Simulation summary

Task: estimate the r²SCAN result for TiCo2PtSi4 (space group #6).
Answer: atomic volume 13.7 Å^3/atom

Q: What does MACE-MPA-0 (machine-learned potential) give for Fe7Co3 (space group #156)?
A: The atomic volume is 11.9 Å^3/atom.

Task: estimate the r²SCAN result for Ta6Al7 (space group #166) (uniaxial strain ε = -2% along [11-20]).
Answer: atomic volume 15.9 Å^3/atom

Task: estimate the GFN1-xTB (tight binding) result for Ge7Si (space group #115) ((001) plane strained biaxially by -0.8%).
Answer: atomic volume 23.9 Å^3/atom

Q: What does GGA-PBEsol give for Rb2WBr2I4 (space group #139)?
A: The atomic volume is 35.9 Å^3/atom.

Task: estimate the GGA-PBEsol result for AlB2-type tantalum diboride (space group #191).
Answer: atomic volume 9.1 Å^3/atom
When TaB2 (P6/mmm) is measured, the volume is 8.93 Å³/atom (diffraction).

Q: What does HSE give for Ti5Ru3 (space group P4/mmm)?
A: The atomic volume is 14.8 Å^3/atom.

Q: What does GGA-PBEsol give for Cu2ZnSiS4 (copper zinc silicon sulfide) (space group #7) (uniaxial strain ε = -1% along [100])?
A: The atomic volume is 17.5 Å^3/atom.
In experiments on unstrained Cu2ZnSiS4 (Pmn21), the volume is 18.26 Å³/atom (296 K, diffraction).

Task: estimate the GGA-PBEsol result for SrCaPd2Ga4Si2 (space group C2).
Answer: atomic volume 18.4 Å^3/atom

Q: What does HSE06+D3 give for SbSeBr (antimony selenobromide) (space group #186)?
A: The atomic volume is 30.3 Å^3/atom.

Task: estimate the r²SCAN result for GeSe2 (germanium diselenide) (space group #43).
Answer: atomic volume 30.5 Å^3/atom

Q: What does rev-vdW-DF2 give for S (sulfur) (space group #63) (at p = 4.5 GPa)?
A: The atomic volume is 20.0 Å^3/atom.
In experiments on S (Fddd) at ambient pressure, the volume is 25.76 Å³/atom (298 K, diffraction).

Task: estimate the SevenNet-l3i5 (machine-learned potential) result for Rb5CuBiP (space group #160).
Answer: atomic volume 39.7 Å^3/atom

Task: estimate the mBEEF result for Ti3NbMo4 (space group #123).
Answer: atomic volume 15.7 Å^3/atom

Q: What does r²SCAN give for PtPd2Al (space group Fmmm) (-1% uniaxial strain along [100])?
A: The atomic volume is 14.7 Å^3/atom.

Task: estimate the GGA-PBEsol result for RbMnP (space group #129).
Answer: atomic volume 26.6 Å^3/atom